First-principles data

1. VCd₂ScO₆ (space group Cmc2₁): PBE+U volume 13.7 Å³ per atom
2. α-PbO2-type SnO₂: PBEsol volume 11.9 Å³ per atom [lab value: SnO2 (P42/mnm): volume = 11.92 Å³/atom (diffraction)]
3. AlSb₂AsTe₅ (space group P3m1): r²SCAN+rVV10 (remark: doubtful) density of states within about 0.2 eV of the Fermi level 0.179 states/eV per atom
4. Mn₇NaO₇F (space group P3m1): PBEsol (remark: not the ground state) net moment 2.19 μB per atom
5. TiO₂ (space group P3₂21), (0001) biaxial strain, ε_∥ = +2.4%, ε_⊥ = 0: r2SCAN calculated smallest direct gap 3.726 eV [lab value: unstrained TiO2 (anatase, I41/amd): smallest direct gap = 3.5 eV]
6. ZnCdSe₂ (space group P3m1): PBEsol elastic constant C33 106.2 GPa, elastic constant C44 16.01 GPa, Poisson's ratio (Hill average) 0.346, longitudinal speed of sound in a polycrystal 3.858 km/s, transverse speed of sound in a polycrystal 1.870 km/s, elastic Debye temperature 213.1 K
7. NbZr₄N₅ (space group I4/mmm): MACE-MPA-0 (machine-learned potential) bulk modulus 263 GPa
8. wurtzite CdO (space group P6₃mc), +2% biaxial strain parallel to (0001): WC (remark: without LO-TO splitting) top optical phonon 395 cm⁻¹ [lab value: unstrained CdO (rocksalt, Fm-3m): highest zone-centre phonon = 262 cm⁻¹ (infrared measurements)]